trigonal ScYAlN$_{3}$ in P3m1, No. 156 by MACE-MPA-0+D3(BJ) (machine-learned potential) → enthalpy of formation -1.65 eV atom⁻¹
orthorhombic chromium orthovanadate in Cmmm, No. 65 by PBE (remark: doubtful: it includes the strain energy of another functional's geometry) → enthalpy of formation -2.12 eV atom⁻¹
orthorhombic Ti$_{2}$TaN$_{3}$ in Immm, No. 71 by PBEsol → enthalpy of formation -1.70 eV atom⁻¹
H2HfMoO6 in R-3 by PBE → enthalpy of formation -1.82 eV atom⁻¹
AlB2-type zirconium boride by PET-OMat-S (machine-learned potential) → enthalpy of formation -0.99 eV atom⁻¹ [measured: formation enthalpy -326.6 kJ/mol (hexagonal, 298 K)]
C14 Laves phase MgZn$_{2}$ by PBE (remark: doubtful: it includes the strain energy of another functional's geometry) → enthalpy of formation -0.13 eV atom⁻¹ [measured: formation enthalpy -32.7 kJ/mol (298 K, tin solution calorimetry)]
MgCo5O6 in Cm by PBE → enthalpy of formation -0.99 eV atom⁻¹
Li2TaNbO6 in R3 by LDA (remark: doubtful: it includes the strain energy of another functional's geometry) → enthalpy of formation -2.98 eV atom⁻¹